IrLaPRhSn in #129; HSE06 hybrid DFT; DOS within ~0.4 eV of E<sub>F</sub> 0.320 states/eV per atom
C15 TaV2 in Fd-3m, Cd substituting for V, 1 in 16; vdW-DF-cx (remark: doubtful: it includes the strain energy of another functional's geometry); substitutional energy 0.98 eV
GeSiTa<sub>2</sub>V<sub>2</sub> in #99, In<sub>Ge</sub> center, 1 of 4 replaced; r2SCAN meta-GGA; lattice parameter a 3.577 Å; c lattice constant 7.096 Å; average distance from the dopant site to its 9 nearest neighbors 2.708 Å; ΔV<sub>atom</sub>/V<sub>atom</sub> 2.074 %
BaPdNiZn in R3m, (11-20) surface, 8.6 Å film; HSE06 hybrid DFT; work function φ 2.84 eV
NaRhF6 in Fm-3m, (001) surface, 8.3 Å film; DFT-LDA; magnetic moment per atom 0.25 μ_B/atom
Ag<sub>9</sub>BiIn<sub>2</sub> in #123, V<sub>In</sub> (q = 0) center, 24-atom supercell; DFT (PBEsol); DOS within ~0.4 eV of E<sub>F</sub> 0.300 states/eV per atom
Nb<sub>5</sub>Se<sub>4</sub> in #87, (110) surface, slab thickness = 20.9 Å; HSE03; calculated energy band gap 0.00 eV [expt.: bulk Nb5Se4 (I4/m): band gap 0 eV (a metal, no gap)]
anti-rutile NTi<sub>2</sub>; optB88-vdW; DOS within ~0.4 eV of E<sub>F</sub> 0.533 states/eV per atom
Rb2PbSnGeSe4 in Cm; rMS-RPBEl (remark: doubtful: it includes the strain energy of another functional's geometry); Rb<sub>2</sub>PbSn<sub>2</sub>Se<sub>4</sub>–Rb<sub>2</sub>PbGe<sub>2</sub>Se<sub>4</sub> mixing energy (C2/m endmembers as reference) -4.093 meV atom⁻¹
AgCl<sub>3</sub>Cs in #139, Rb<sub>Cs</sub> center, 1 of 6 replaced; r2SCAN+SOC (remark: doubtful: it includes the strain energy of another functional's geometry); substitutional energy 0.19 eV
F<sub>5</sub>H<sub>2</sub>K<sub>2</sub>OV in #15, Pb<sub>V</sub> center, 1 of 4 replaced; WC; total spin magnetic moment of the cell 5 μB; largest single-site spin moment (m<sub>max</sub>) 1.533 μB
As<sub>3</sub>In<sub>8</sub>P<sub>4</sub>Sb in #156, V<sub>In</sub> (q = 0) center (site 1 of 8), pure-element reservoirs, 48-atom supercell; OFR2 (remark: doubtful: it includes the strain energy of another functional's geometry); E<sub>f</sub> 4.13 eV
SrCa8Mg4 in I4/mmm, Ba substituting for Ca (12-fold site), 6.25% Ba; HSE06 hybrid DFT; DOS within ~0.4 eV of E<sub>F</sub> 0.795 states/eV per atom
wurtzite-derived BeN<sub>2</sub>Si, (010) surface, slab thickness = 11.5 Å; r2SCAN meta-GGA; E<sub>vac</sub> − E<sub>VBM</sub> 6.55 eV
Nb2VW9 in Immm; DFT (PBEsol); cell volume per atom 15.7 A^3/atom
BrCl<sub>2</sub>CsPb in #127; SCAN+rVV10; direction-averaged hole mass m<sub>h</sub> (harmonic mean) 0.269 m0